Simulation summary

Experimentally, Nd2CuO4 (I4/mmm) has a = 3.942, c = 12.165 Å (tetragonal, ceramic, 298 K, powder X-ray diffraction). T′-Nd2CuO4 was studied in revPBE+D3, where its lattice constant a equals 3.959 Å and its lattice constant c equals 12.222 Å.
Within HSE06, pyrochlore La2Hf2O7 (space group Fd-3m, no. 227) is found to have a volume of 14 Å³/atom.
Measurements on HfV2 (Fd-3m) find a bulk modulus of 117 GPa (sound velocity). cubic Laves phase HfV2 was studied in optB86b-vdW, where its bulk modulus equals 153 GPa.
Cr2AlC MAX phase (space group P6_3/mmc, no. 194) was studied in optB88-vdW, where its volume equals 11 Å³/atom.
Experiment gives As2Te3 (C2/m) a bulk modulus of 24 GPa (powder, high-pressure X-ray diffraction). alpha-As2Te3 (space group C2/m) was studied in r²SCAN+rVV10, Reuss's bound at 300 K, where its bulk modulus equals 22 GPa.
When MgAl2O4 (Fd-3m) is measured, a = 8.083 Å (face-centred cubic). Within MS2, MgAl2O4 spinel is found to have a lattice constant a of 8.079 Å.
Ga2 O4 Sr1 (space group P2_1/c, no. 14) (using r2SCAN+D4 cell and atomic positions) was studied in r²SCAN (remark: of the electrons alone, at long wavelengths), where its refractive index equals 1.78 and its birefringence equals 0.0391.
In experiments on LaAl2 (Fd-3m), the formation enthalpy is -36 kcal/mol (298 K). cubic Laves phase LaAl2 was studied in AM05, where its formation energy equals -0.5 eV/atom.
Within GGA-PBE, defect chalcopyrite ZnGa2Se4 is found to have a volume of 25 Å³/atom.
Within vdW-DF3-opt2, Cs2 F6 K1 Mn1 (space group Fm-3m, no. 225) is found to have a magnetic moment of 0.4 μB/atom.
Within HSE06+D3, Cr1 K2 O4 (space group Pnma, no. 62) (remark: without LO-TO splitting) is found to have a highest zone-center phonon of 1012 cm-1.
In the lab, HfGeO4 (I41/a) shows a bulk modulus of 242 GPa. scheelite HfGeO4 was studied in revTPSS, where its bulk modulus equals 234 GPa.